First-principles data

Ge-IV by LDA → near-Fermi-level density of states (DOS, window half-width ≈ 0.2 eV) 0.191 states/eV per atom
rock-salt EuO by PBE (remark: doubtful) → near-Fermi-level density of states (DOS, window half-width ≈ 0.2 eV) 0.722 states/eV per atom, spin polarization around the Fermi energy 83.64 %
Sn3Ge2Si [P3m1] by PBEsol → near-Fermi-level density of states (DOS, window half-width ≈ 0.2 eV) 0.152 states/eV per atom
FeS, sheet, +1.5% uniaxial strain in its plane, at right angles to a shortest lattice vector by optB88-vdW → near-Fermi-level density of states (DOS, window half-width ≈ 0.2 eV) 0.529 states/eV per atom, strain-induced change in total energy 0.672 meV atom⁻¹, uniaxial stress (tension positive) 0.627 N/m
ordered W0.5Mo0.5N [P6_3/mmc], uniaxially strained by +3% along [1-100], zero transverse strain by SCAN → near-Fermi-level density of states (DOS, window half-width ≈ 0.2 eV) 0.342 states/eV per atom
Nb1 S3 Se1 W1 [P3m1], lattice fixed to that of WVS3Se by PBE → near-Fermi-level density of states (DOS, window half-width ≈ 0.2 eV) 0.429 states/eV per atom
As4 C1 Mo1 W4 [P3m1] by PBE → near-Fermi-level density of states (DOS, window half-width ≈ 0.2 eV) 0.494 states/eV per atom
Cr1 Rh3 [Pm-3m] by r²SCAN → near-Fermi-level density of states (DOS, window half-width ≈ 0.2 eV) 1.018 states/eV per atom, mean Fermi velocity ⟨vF⟩ 4.788 10⁵ m/s, spin polarization around the Fermi energy 22.34 %, maximum atom-resolved spin moment 2.936 Bohr magnetons
Bi1 Cl1 Fe1 [Pmn2_1] by r²SCAN → near-Fermi-level density of states (DOS, window half-width ≈ 0.2 eV) 0.591 states/eV per atom, spin polarization around the Fermi energy 4.43 %, maximum atom-resolved spin moment 2.875 Bohr magnetons
Mo3 N4 Nb1 [P-6m2] by r²SCAN → near-Fermi-level density of states (DOS, window half-width ≈ 0.2 eV) 0.331 states/eV per atom
PtNi3Si4 [R3] by PBE → near-Fermi-level density of states (DOS, window half-width ≈ 0.2 eV) 0.396 states/eV per atom
Pb1 Si3 Sn4 [Pmm2] by PBE (remark: doubtful) → near-Fermi-level density of states (DOS, window half-width ≈ 0.2 eV) 0.152 states/eV per atom
tetragonal SrRuO3 [I4/mcm], (001) biaxial strain, ε = +0.5% by PBEsol → near-Fermi-level density of states (DOS, window half-width ≈ 0.2 eV) 0.560 states/eV per atom, spin polarization around the Fermi energy -18.51 %, maximum atom-resolved spin moment 0.837 Bohr magnetons, strain-induced change in total energy 0.604 meV atom⁻¹, average in-plane stress (σxx + σyy)/2 (tensile > 0) 1.469 GPa; vs expt.: unstrained SrRuO3 (Pnma): ordered moment 1.4 μB (for Ru, neutron powder diffraction)
ordered Sn0.5Ge0.5Te2, two-dimensional (2D) nanosheet by PBEsol → near-Fermi-level density of states (DOS, window half-width ≈ 0.2 eV) 0.643 states/eV per atom
Sn3P2S3 [P-62m] by PBE → near-Fermi-level density of states (DOS, window half-width ≈ 0.2 eV) 0.502 states/eV per atom
fluorite-type NiSi2, biaxially strained by -2.4% in the (110) plane, cell otherwise fixed by PBEsol → near-Fermi-level density of states (DOS, window half-width ≈ 0.2 eV) 0.288 states/eV per atom, mean Fermi velocity ⟨vF⟩ 6.236 10⁵ m/s, strain-induced change in total energy 17.87 meV atom⁻¹, average in-plane stress (σxx + σyy)/2 (tensile > 0) -9.792 GPa